K3EuV2O8 (P21/m): theory against experiment

### Volume
| source | value | notes |
|---|---|---|
| r2SCAN | 15.64 Å³/atom | calculated |
| expt. | 15.62 Å³/atom | diffraction |